DFT results

Ga3Re [Cmmm, #65] by r2SCAN → cell volume per atom 18.2 Å3/atom
MgNa12Te3F8 [I-43m, #217] by r2SCAN → cell volume per atom 18.2 Å3/atom
CsSrI3 [Pm-3m] by r2SCAN → cell volume per atom 53.1 Å3/atom
Mg4YbS5 [I4/m, #87] by r2SCAN → cell volume per atom 18.7 Å3/atom
AlLiNa2F6 [I41/acd, #142] by PBE0 → cell volume per atom 12.0 Å3/atom [expt.: AlLiNa2F6 (P21/c): volume 10.65 Å³/atom (diffraction)]
HgPbSiTe4 [I-4, #82] by r2SCAN+rVV10 → cell volume per atom 32.4 Å3/atom
Be2KSb2 [I4/mmm, #139] by r2SCAN → cell volume per atom 23.9 Å3/atom
MgF6 [I4/mmm, #139] by r2SCAN → cell volume per atom 14.4 Å3/atom
La2MgGeO6 [Fm-3m] by r2SCAN → cell volume per atom 11.6 Å3/atom
La2PbS4 [I-42d, #122] by r2SCAN+rVV10 → cell volume per atom 24.1 Å3/atom
CsCl-type RuZr by r2SCAN → cell volume per atom 17.3 Å3/atom [expt.: volume 17.16 Å³/atom (diffraction)]
CuGe2P2 [I-4, #82] by PBEsol → cell volume per atom 19.4 Å3/atom